Simulation summary

| Compound | Symmetry | Functional | Remark | Calculated electronic band gap [eV] | measured |
|---|---|---|---|---|---|
| Ge7Sn | P3m1 | PBE0 | doubtful: the step to a band edge, which was taken from another method's bands, may not hold here | 0.00 | Ge7Sn (alloy, Fd-3m): band gap = 0.46 eV (film, 295 K, photoluminescence peak) |